Computed values

r2SCAN+rVV10 run on BiO(AsO4) (C2/c, monoclinic) finished: heat of formation = -1.06 eV atom⁻¹
DFT (r2SCAN) run on Ca7AgGe7(PF6)F42 (R3, rhombohedral) finished: heat of formation = -3.17 eV atom⁻¹
r2SCAN+rVV10 run on Mg2ZnO3 (Pnma, orthorhombic) finished: heat of formation = -2.57 eV atom⁻¹
r2SCAN+rVV10 run on Rb5CuO3 (Immm, orthorhombic) finished: heat of formation = -1.11 eV atom⁻¹
r2SCAN+rVV10 run on CsMg4Sb3 (P4/mmm, tetragonal) finished: heat of formation = -0.63 eV atom⁻¹
DFT (r2SCAN) run on Cu3As (Cmcm, orthorhombic) finished: heat of formation = 0.10 eV atom⁻¹; vs experimental value: Cu3As (phase not stated): formation enthalpy = -0.0303 eV/atom (298 K)
DFT (r2SCAN) run on ErZnSi (P6_3/mmc, hexagonal) finished: heat of formation = -0.69 eV atom⁻¹
r2SCANh run on Cu15B16HSe31S (P1, triclinic) finished: heat of formation = -0.23 eV atom⁻¹
r2SCAN+rVV10 run on Ba4Pt2HfTiO12 (R-3m, rhombohedral) finished: heat of formation = -2.71 eV atom⁻¹
DFT (r2SCAN) run on Na2BaCu4O8 (Immm) finished: heat of formation = -1.26 eV atom⁻¹
DFT (r2SCAN) run on KNbO3 (R-3) finished: heat of formation = -2.75 eV atom⁻¹; vs experimental value: KNbO3 (orthorhombic perovskite, Amm2): formation enthalpy = -1336 kJ/mol (powder, 298 K, oxide melt solution calorimetry with thermochemical cycle)
DFT (r2SCAN) run on IrIn3 (Cmcm, orthorhombic) finished: heat of formation = -0.24 eV atom⁻¹
r2SCAN+rVV10 run on Ac3SbP2 (Immm, orthorhombic) finished: heat of formation = -1.62 eV atom⁻¹
DFT (r2SCAN) run on Bi15CuTi15MoO56 (P1) finished: heat of formation = -2.37 eV atom⁻¹
r2SCAN+rVV10 run on Na3SbO (Cmc2_1, orthorhombic) finished: heat of formation = -1.04 eV atom⁻¹
DFT (r2SCAN) run on PtIn16Sb15 (I-4m2) finished: heat of formation = -0.21 eV atom⁻¹
HSE06+D3 run on TaB17N18 (Cm) finished: heat of formation = -1.16 eV atom⁻¹
DFT (PBEsol) run on CaTi4Mo4Sn3B12 (P-3m1, trigonal) finished: heat of formation = -0.73 eV atom⁻¹
r2SCAN+rVV10 run on PbCu2HgTe4 (I-42m, tetragonal) finished: heat of formation = -0.12 eV atom⁻¹
DFT (r2SCAN) run on Sc8C3O5 (P4_132, cubic) finished: heat of formation = -2.46 eV atom⁻¹
DFT (r2SCAN) run on low-pressure Mg3BN3 finished: heat of formation = -1.05 eV atom⁻¹
DFT (r2SCAN) run on MnTi6C3O6 (P-31m, trigonal) finished: heat of formation = -2.19 eV atom⁻¹
DFT (r2SCAN) run on La3CoSi3I (R3m, rhombohedral) finished: heat of formation = -0.88 eV atom⁻¹
r2SCANh run on Cu2ZnSiO4 (Pc, monoclinic) finished: heat of formation = -1.66 eV atom⁻¹
DFT (r2SCAN) run on Nb2Fe3Al (P6_3/mmc, hexagonal) finished: heat of formation = -0.20 eV atom⁻¹
DFT (r2SCAN) run on Cd3In3As2PSe3 (Pmm2, orthorhombic) finished: heat of formation = -0.56 eV atom⁻¹
DFT (r2SCAN) run on ZnB12H12 (C2/c, monoclinic) finished: heat of formation = -0.18 eV atom⁻¹
r2SCAN+rVV10 run on Na6SrTh6F30 (R-3, rhombohedral) finished: heat of formation = -4.02 eV atom⁻¹
DFT (r2SCAN) run on TlCd2O2(BO3) (Pbam, orthorhombic) finished: heat of formation = -1.53 eV atom⁻¹
DFT (r2SCAN) run on C14 ScFe2 (P63/mmc) finished: heat of formation = -0.15 eV atom⁻¹
DFT (r2SCAN) run on Ra2ZnTeO6 (Fm-3m, cubic) finished: heat of formation = -2.10 eV atom⁻¹
DFT (r2SCAN) run on Ta8Sn3N4 (P-3) finished: heat of formation = -0.56 eV atom⁻¹